Calculated properties

[CHGNet 0.3.0 (machine-learned potential)] cubic ZnS, (001) biaxial strain, ε_∥ = +1%, ε_⊥ = 0 (remark: without LO-TO splitting): top zone-centre optical mode = 241 cm^-1 [measured: unstrained ZnS (F-43m): highest zone-centre phonon = 278 cm⁻¹ (at 16 K, by Raman scattering)]
[DFT (r2SCAN)] RuNiGe2 (ruthenium nickel germanide) (Pmn21, #31), -1% equibiaxial strain in (010): mean atomic volume = 13.9 Å3/atom
[DFT (PBE)] CuInGeS4 (I-4), +1.2% biaxial strain in the (001) plane: calculated minimum vertical band gap = 1.102 eV
[PET-OMat-S (machine-learned potential)] Zr2CoNiIn (Cmmm), -0.75% biaxial strain in the (001) plane: mean atomic volume = 17.1 Å3/atom